Simulation summary

ordered InAs₀.₅Sb₀.₅ [P3m1, #156] by optB88-vdW → lowest zone-centre optic mode frequency (negative when imaginary) 30.47 cm⁻¹
Al₂Rh [P4/mmm, #123], +6.75% shear deformation between [100] and [001] by DFT-r2SCAN → theoretical band gap E_g 0.00 eV
cubic perovskite lanthanum aluminate, (001)-plane biaxial strain: +1.6% by CHGNet 0.3.0 (machine-learned potential) → strain energy per atom 5.810 meV/atom, average in-plane stress (σ_xx + σ_yy)/2 (tensile > 0) 4.982 GPa
CsNiCl3 [P63/mmc], +2.4% uniaxial strain along [0001] by DFT (LDA) → maximum spin magnetic moment on a single atom 1.420 μB [experimental value: unstrained CsNiCl3 (P63/mmc): ordered moment 1.04 μB (for Ni, neutron scattering)]
CsCl-type rubidium chloride, (110) in-plane biaxial strain of +1%, no out-of-plane cell relaxation by DFT-PBEsol (remark: without LO-TO splitting) → top zone-centre optical mode 99 cm⁻¹ [experimental value: RbCl (Fm-3m): highest zone-centre phonon 118 cm⁻¹ (film, far-infrared transmission)]
Zn₃SSe₂ [I-4m2, #119], under uniaxial strain of -3% in the [001] direction, other dimensions fixed by DFT-PBEsol → mean nearest-neighbor separation 2.363 Å, shortest S–neighbor distance in the first coordination shell 2.322 Å, largest S–ligand distance in the first coordination shell 2.322 Å
LuYAl₂O₆ [P4/mmm, #123], under an applied pressure of 16 GPa by DFT-PBE → theoretical lowest direct band-gap energy E_dir 3.712 eV
ordered AlAs₀.₅P₀.₅ [P3m1, #156] by GFN1-xTB (tight binding) → cell volume per atom 21.5 Å^3/atom
B₄N₃P [Cm, #8] by PBE0@PBE → theoretical lowest direct band-gap energy E_dir 3.721 eV
NiMn₂NbO₈ [C2/c, #15] by PBE+U → cell volume per atom 10.5 Å^3/atom
CdPbO2, sheet, +1% biaxial strain in its plane by DFT-PBEsol → mean nearest-neighbor separation 2.229 Å, thickness excluding van der Waals radii 1.629 Å, shortest Pb–neighbor distance in the first coordination shell 2.363 Å, largest Pb–ligand distance in the first coordination shell 2.363 Å
GeCO4 [F-43m] by DFT-PBEsol (remark: doubtful: two programs disagree under PBEsol) → shear modulus (VRH average) 28.52 GPa, polycrystalline Young's modulus (Hill) 80.64 GPa, elastic tensor component C44 38.51 GPa, Poisson's ratio from the Hill-averaged bulk and shear moduli 0.414, longitudinal sound velocity v_l (polycrystalline) 8.402 km s⁻¹
PdCo₃ [R-3m, #166], (0001)-plane biaxial strain: -2.25% by MEAM (force field) → cell volume per atom 11.8 Å^3/atom
ordered Hg₀.₂₅Zn₀.₇₅S₀.₅Se₀.₅ [Amm2, #38], (010)-plane biaxial strain: -1% by Stillinger-Weber (force field) → strain energy per atom 1.759 meV/atom, average in-plane stress (σ_xx + σ_yy)/2 (tensile > 0) -1.255 GPa
antifluorite lithium oxide by SevenNet-l3i5 (machine-learned potential) → lowest zone-centre optic mode frequency (negative when imaginary) 369.3 cm⁻¹
Mo2NbN3 [P-6], +1.5% uniaxial strain along [0001] by DFT-r2SCAN → density of states N(E) averaged over approximately E_F ± 0.2 eV 0.759 states/eV per atom, strain energy per atom 3.155 meV/atom, tension-positive uniaxial stress 6.304 GPa
MnPtPd₂Co₄ [Pmmm, #47] by LDA (VWN) → magnetic moment per atom 1.40 Bohr magnetons per atom
ordered CoGa₀.₅Al₀.₅ [P4/mmm, #123] by DFT-PBE → density of states N(E) averaged over approximately E_F ± 0.2 eV 0.530 states/eV per atom, Fermi-surface average of v_F 2.517 10⁵ m/s
Fe₃NiB₄ [Cm, #8], +0.5% uniaxial deformation along [100] by DFT-PBE → cell volume per atom 8.0 Å^3/atom
BiSbS₃, two-dimensional (2D) nanosheet, in the BiSbSe₃ lattice by LAK → theoretical lowest direct band-gap energy E_dir 1.618 eV
Ca₃AsBr₃ [Pm-3m, #221], in the Ca₃AsCl₃ lattice by PET-MAD-S 1.6 (machine-learned potential) → longitudinal sound velocity v_l (polycrystalline) 4.943 km s⁻¹, transverse sound velocity v_t of the polycrystalline aggregate 2.850 km s⁻¹, θ_D^el 313.5 K
Hg3S2Se [C2] by r2SCAN+D4 → theoretical band gap E_g 1.12 eV
CoH₃ [R-3c, #167] by DFT-PBE → cell volume per atom 5.5 Å^3/atom
IrNiGeSi [Pm, #6] by SevenNet-0 (machine-learned potential) (remark: doubtful: it relaxed to a cell whose proportions differ from the given one's by over 8%; without LO-TO splitting) → top zone-centre optical mode 365 cm⁻¹
CuBiS2 [P3m1] by rev-vdW-DF2 → density of states N(E) averaged over approximately E_F ± 0.2 eV 0.541 states/eV per atom, Fermi-surface average of v_F 3.465 10⁵ m/s
AuPb₂Ge₂ [Aea2, #41] by DFT-r2SCAN (remark: doubtful: it includes the strain energy of another functional's geometry) → formation enthalpy 0.11 eV atom⁻¹
Lu₃Cr₁₃B₂ [P6/mmm, #191] by DFT-PBE → maximum spin magnetic moment on a single atom 0.000 μB
CrFePt2Cd2 [R3m] by PET-OMat-S (machine-learned potential) (remark: not the ground state) → formation enthalpy 0.24 eV atom⁻¹
Co₂PtNiSi₄ [Pm, #6] by DFT-PBE → cell volume per atom 12.9 Å^3/atom
LiYSe₂ [R-3m, #166] by DFT-PBE → theoretical band gap E_g 1.43 eV
Cu2TlSe2O10 [C2/m] by DFT-r2SCAN → magnetic moment per atom 0.07 Bohr magnetons per atom
PdNi₃Si₄ [Pm, #6] by GFN1-xTB (tight binding) (remark: doubtful: it relaxed to a cell whose proportions differ from the given one's by over 8%) → cell volume per atom 14.4 Å^3/atom